| Compound | Space group | System | measured | Theory | Remark | Result |
|---|---|---|---|---|---|---|
| In2SnBi2 | C2/m | - | - | BEEF-vdW | doubtful | DOS within ~0.4 eV of EF 0.458 states/eV per atom |
| NbOBr3 | No. 113 | neutral Br vacancy (1-fold site), 40-atom cell, from the pure elements | - | DFT (LDA) | doubtful: it includes the strain energy of another functional's geometry | E_form 2.2 eV |
| InMgBr3 | No. 62 | (010) surface plane, 5.9 Å film | - | DFT (r2SCAN) | - | ionisation energy 6.5 eV |
| NiRuHfSi2 | No. 119 | (100) surface plane, 7.6 Å film | - | MACE-MPA-0 (machine-learned potential) | - | surface energy γ 2.1 J m-2 |
| Ruddlesden-Popper Fe2Sr3O6 | No. 139 | (101) surface plane, 11.2 Å film | - | AM05 | not the ground state | DOS within ~0.2 eV of EF 0.396 states/eV per atom; electron spin polarization in an energy window around EF -52.41 %; maximum site-projected spin moment 3.791 Bohr magnetons |
| Al10Nb3Ti3 | No. 65 | substitutional Hf impurity at the Nb site (next to 12 Al), 1 in 6 | - | SOGGA | - | DOS within ~0.4 eV of EF 0.552 states/eV per atom |
| Ti3Si | No. 63 | - | - | r2SCAN+SOC | - | DOS within ~0.4 eV of EF 0.910 states/eV per atom |
| CuAgS | No. 63 | substitutional Br impurity at the S site, 1 in 8 | - | DFT (r2SCAN) | - | lattice parameter along the a axis 3.865 Å; unit-cell edge length b 7.048 Å; c-axis length 8.225 Å; average distance from the dopant site to its 5 nearest neighbors 2.709 Å; change in cell volume per atom 1.825 % |
| Ag2HgGeSe3Te | Cm | - | - | mBEEF | - | calculated energy gap between occupied and unoccupied states 0.000 eV |
| Cu2ZnSnS4 | I-42m | - | Cu2ZnSnS4 (I-4): Debye temperature = 302 K (single crystal, calorimetric, heat capacity below 7 K) | vdW-DF-cx | - | elastic tensor component C44 39.77 GPa; νH 0.335; longitudinal wave velocity of the polycrystalline aggregate 5.024 km s⁻¹; aggregate shear-wave velocity VS 2.504 km s⁻¹; Debye temperature derived from elastic moduli 307.6 K |
| InAu | No. 11 | neutral In vacancy, 24-atom cell | - | DFT (r2SCAN) | - | average outward displacement of the defect's nearest neighbors 0.077 Å; maximum host-atom displacement 0.186 Å |
| RhFeBaP2 | No. 119 | neutral Fe-on-Rh antisite, 25-atom cell | - | DFT (r2SCAN) | - | average outward displacement of the defect's nearest neighbors -0.111 Å; maximum host-atom displacement 0.114 Å |
| AlMgB4 | No. 191 | - | - | MS-B86bl | - | DOS within ~0.4 eV of EF 0.105 states/eV per atom |
| MgCaGe | No. 157 | neutral Ge vacancy (next to 3 Ca and 6 Mg), 27-atom cell | - | hybrid DFT (HSE06) | doubtful | net magnetic moment of the simulation cell (spin only) 0.500 Bohr magnetons; maximum site-projected spin moment 0.012 Bohr magnetons |
| Cu2SiS2Se | Imm2 | (010) surface, 11.0 Å film | - | vdW-DF-cx | - | ionisation energy 4.6 eV |
| SnTe5 | No. 10 | (100) surface plane, 11.0 Å film | - | DFT (LDA) | - | DOS within ~0.2 eV of EF 0.701 states/eV per atom |
| Al2Ti6O | - | slab cut parallel to the (0001) plane, about 9 Å thick (on the ordered crystal's own axes), with Sn for the outermost Ti | - | DFT (r2SCAN) | - | workfunction 4.2 eV |
| InNi2Te | No. 57 | (100) surface plane, 7.9 Å film | - | PBEsol+DMFT | - | calculated VBM–CBM gap 0.0 eV |
| Sn3Nb4Ca4Ge | No. 38 | - | - | vdW-DF2 | - | calculated VBM–CBM gap 0.0 eV |
| InZn2Au2 | No. 139 | substitutional Ge impurity at the In site, 1 in 5 | - | WC | doubtful: it includes the strain energy of another functional's geometry | energy of substitution 0.6 eV |
| YScO3 | Pnma | - | YScO3 (phase not stated): band gap = 5.8 eV (film, co-sputtered on Ge) | AM05 | - | calculated largest eigenvalue gap in the neighborhood of the Fermi level 4.486 eV; calculated energy gap between occupied and unoccupied states 4.486 eV |
| CuBC4N4 | No. 215 | substitutional Se impurity at the N site, 1 in 16 | - | DFT (r2SCAN) | - | net magnetic moment of the simulation cell (spin only) 1 Bohr magnetons; maximum site-projected spin moment 0.397 Bohr magnetons |
| Na3NbSe4 | I-43m | - | - | MS2 | - | hole effective mass mh* harmonically averaged over directions 0.704 mₑ |
| RhSrO6I | No. 149 | (11-20) surface plane, 10.4 Å film | - | DFT (r2SCAN) | - | electron affinity 4.7 eV |
| stibnite Sb2S3 | - | substitutional C impurity at the S site (2-fold site), 1 in 24 | undoped Sb2S3 (Pnma): band gap = 1.7 eV (0 K) | HISS | doubtful: the moment doesn't fit the electron count, so bands are partly filled on this k-mesh | calculated largest eigenvalue gap in the neighborhood of the Fermi level 0.655 eV; calculated energy gap between occupied and unoccupied states 0.000 eV; net magnetic moment of the simulation cell (spin only) 1.5 Bohr magnetons; maximum site-projected spin moment 0.642 Bohr magnetons |
| AuSr6N | No. 12 | neutral native Sr interstitial, 32-atom cell | - | DFT (PBEsol) | - | DOS within ~0.4 eV of EF 0.808 states/eV per atom |
| Nb2Hf2CN3 | No. 10 | (110) surface plane, 5.3 Å film | - | DFT (PBEsol) | - | DOS within ~0.2 eV of EF 0.325 states/eV per atom |
| fluorite-type In2Au | - | - | - | PBEsol+U+SOC | doubtful | DOS within ~0.4 eV of EF 0.309 states/eV per atom |
| GeO | Pca21 | - | - | LC-ωPBE | - | calculated largest eigenvalue gap in the neighborhood of the Fermi level 7.405 eV; calculated energy gap between occupied and unoccupied states 7.405 eV |
| FeCoSi | P-62m | neutral Fe-on-Co antisite, 27-atom cell, from the pure elements | - | hybrid DFT (HSE06) | doubtful: it includes the strain energy of another functional's geometry | E_form 0.3 eV |
| Zr3Ir2RhAl3 | P31m | neutral C interstitial, 27-atom cell | - | DFT (PBEsol) | - | DOS within ~0.4 eV of EF 0.545 states/eV per atom |
| Ce2S3 | - | slab cut parallel to the (001) plane, about 8 Å thick | - | DFT (r2SCAN) | - | ionisation energy 3.8 eV |